{"compound": "1T-NbTe2", "space_group": "#164", "method": "rev-vdW-DF2", "volume [Å³/atom]": 27.5, "experiment": "NbTe2 (C2/m): volume = 26.20 Å³/atom (diffraction)"}
{"compound": "PdAuSn intermetallic", "space_group": "#216", "method": "GGA-PBEsol", "volume [Å³/atom]": 20.4}